Formula	Space group	observed	Theory	Result
ZrTaV4	Cm	-	DFT (PBEsol)	N(E) within ~0.4 eV of E$_{F}$ 1.470 states/eV per atom
MnP	Pnma	ordered moment = 1.29 μB (for Mn, roughly, in the ferromagnetic phase)	DFT (PBEsol)	N(E) within ~0.4 eV of E$_{F}$ 0.721 states/eV per atom; spin polarization near the Fermi level -16.30 %; highest spin moment of any atom 1.314 Bohr magnetons